Calculated properties

In experiments on unstrained Ta2O5 (Pmmm), the volume is 12.73 Å³/atom (diffraction). According to optB88-vdW, the tantalum oxide Ta2O5 [Cmmm] (-1% (100) biaxial strain) has a volume of 14 Å³/atom.
According to r²SCAN, In2PAs [F-43m] has a volume of 27 Å³/atom.
At the revPBE level, the ruthenium cobalt nickel silicide RuCo2NiSi8 [C2/m] shows a volume of 14 Å³/atom.
As measured, unstrained NaAlSi (P4/nmm) has a volume of 21.03 Å³/atom (diffraction). According to LDA, the sodium aluminum silicide NaAlSi [P4/nmm] (uniaxial strain ∥ [001]: -0.75%) has a volume of 20 Å³/atom.
At the GGA-PBEsol level, intermetallic Co6PtNi [P-6m2] shows a volume of 11 Å³/atom.
According to rev-vdW-DF2, Sn4ZnS5 [I4/mmm] (at 1.5 GPa) has a volume of 23 Å³/atom.
According to LDA, B2NP [C2/m] has a volume of 12 Å³/atom.
According to PET-OMat-S+D3(BJ) (machine-learned potential), Rb2O6IBr [R3m] has a volume of 19 Å³/atom.
At the SevenNet-l3i5 (machine-learned potential) level, B3P2As [Cmc21] shows a volume of 12 Å³/atom.
As measured, HgPSe3 (C2/c) has a volume of 25.06 Å³/atom (diffraction). At the vdW-DF-cx level, HgPSe3 [C2/m] shows a volume of 25 Å³/atom.
Experimentally, unstrained Mo2N (I41/amd) has a volume of 11.76 Å³/atom (diffraction). According to r²SCAN, tetragonal Mo2N (+2% (001) biaxial strain) has a volume of 12 Å³/atom.
In the lab, unstrained Si3N4 (P63/m) shows a volume of 10.40 Å³/atom (295 K, diffraction). At the GGA-PBEsol level, β-Si3N4 (uniaxial strain ∥ [0001]: +0.5%) shows a volume of 11 Å³/atom.
At the CHGNet 0.3.0 (machine-learned potential) level, rock-salt GeC [Fm-3m] shows a volume of 10 Å³/atom.
According to LDA, GaAlSe3 [R-3] has a volume of 21 Å³/atom.
According to GGA-PBE, Cs3Cl2I [P-6m2] has a volume of 49 Å³/atom.
According to GGA-PBEsol, Sn6SSe2Te3 [C2/m] (+2% biaxial strain in the (001) plane) has a volume of 29 Å³/atom.
In the lab, BaZrO3 (Pm-3m) shows a volume of 14.73 Å³/atom (diffraction). According to GGA-PBEsol, cubic BaZrO3 [Pm-3m] has a volume of 15 Å³/atom.
At the Stillinger-Weber (force field) level, CdHgS2 [Pmm2] (-3% biaxial strain in the (100) plane) shows a volume of 24 Å³/atom.
At the MACE-MPA-0 (machine-learned potential) level, the zirconium titanium oxide ZrTiO4 [Cmmm] shows a volume of 12 Å³/atom.
At the GFN1-xTB (tight binding) level, the ruthenium cobalt silicide RuCo3Si8 [C2/m] (at a pressure of 4.5 GPa) shows a volume of 14 Å³/atom.
As measured, SiC (P3m1) has a volume of 10.34 Å³/atom (diffraction). At the PET-MAD-S 1.6+D3(BJ) (machine-learned potential) level, 21R-SiC shows a volume of 10 Å³/atom.
At the GGA-PBE level, SrPb2Zr2Nb2O12 [R-3m] shows a volume of 15 Å³/atom.
At the PBEsol+D3(BJ) level, Ga2AlPAs2 [I-4m2] (-3.6% (100) biaxial strain) shows a volume of 21 Å³/atom.
According to PET-OMAD-S (machine-learned potential), CrSO6 [P4mm] has a volume of 13 Å³/atom.